Calculated properties

| Crystal | Symmetry | System | Functional | Remark | Formation energy [eV/atom] | expt. |
|---|---|---|---|---|---|---|
| monoclinic ordered In0.25Ga0.25Al0.5Sb | Cm, No. 8 | - | rSCAN | doubtful: it includes the strain energy of another functional's geometry | -0.24 | - |
| In3Ga3Se2Te4 | Cm | - | r2SCAN+D3(BJ) | - | -0.48 | - |
| orthorhombic Sc3Li | Immm, No. 71 | - | GGA-PBEsol | - | 0.12 | - |
| tetragonal ordered In0.5Al0.5P | P-4m2, No. 115 | - | PET-OMat-S+D3(BJ) (machine-learned potential) | - | -0.37 | - |
| thortveitite-type Cd2As2O7 | C2/m | - | MACE-MPA-0+D3(BJ) (machine-learned potential) | - | -1.42 | - |
| monoclinic ordered SnS0.25Se1.75 | C2, No. 5 | - | PET-MAD-S 1.6 (machine-learned potential) | - | -0.39 | - |
| orthorhombic Nb6Si2CN3 | Amm2, No. 38 | - | PET-MAD-S 1.6 (machine-learned potential) | - | -0.56 | - |
| brucite-type H2FeO2 | - | - | rev-vdW-DF2 | - | -0.97 | formation enthalpy -569 kJ/mol, or -1.179 eV/atom (C6 type, 298.15 K) |
| hexagonal InTe | P63/mmc, No. 194 | freestanding sheet, layer count 1 | r²SCAN | doubtful: it includes the strain energy of another functional's geometry | -0.47 | - |
| Mo2WVS8 | Pmm2 | - | PBE+D3(BJ) | - | -0.98 | - |
| alpha-quartz SiO2 | P3221, No. 154 | - | PBE+D3 | doubtful: it includes the strain energy of another functional's geometry | -2.73 | formation enthalpy -910.6 kJ/mol (298.15 K, CODATA key value) |
| monoclinic MoNb2WTa2C3N3 | Cm, No. 8 | - | r²SCAN | - | -0.75 | - |
| In6As4SbP | Cm | - | r2SCAN+D3(BJ) | doubtful: it includes the strain energy of another functional's geometry | -0.31 | - |
| tetragonal In2ZnTe4 | I-4, No. 82 | - | DFT-LDA | - | -0.32 | - |
| MgPbSSe | R3m | - | PET-OMat-S (machine-learned potential) | - | -0.89 | - |
| tetragonal MnNa4K2Cl8 | I4/mmm, No. 139 | - | PET-OMat-S (machine-learned potential) | - | -1.84 | - |
| TaVN2 | Cm | - | MACE-MPA-0 (machine-learned potential) | - | -0.91 | - |
| monoclinic HfGeSi4N8 | Pm, No. 6 | - | DFT-LDA | doubtful: it includes the strain energy of another functional's geometry | -1.26 | - |
| rhombohedral Nb2Li16N8O | R-3, No. 148 | - | MACE-MPA-0 (machine-learned potential) | - | -0.92 | - |
| A15 SnV3 | - | - | GGA-PBE | - | -0.07 | formation enthalpy -66.9 kJ/mol (cubic, 298 K) |
| trigonal Ga5InP5As | P3m1, No. 156 | - | GGA-PBE | - | -0.37 | - |
| cubic ordered CaTe0.75Se0.25 | Pm-3m, No. 221 | - | PET-OMat-S (machine-learned potential) | - | -1.72 | - |
| monoclinic ordered Zr0.5Ti0.5Te2 | P2/m, No. 10 | - | DFT-LDA | doubtful: it includes the strain energy of another functional's geometry | -0.80 | - |
| monoclinic ordered PdGe0.5Si0.5 | P21/m, No. 11 | - | GGA-PBE | doubtful: it includes the strain energy of another functional's geometry | -0.48 | - |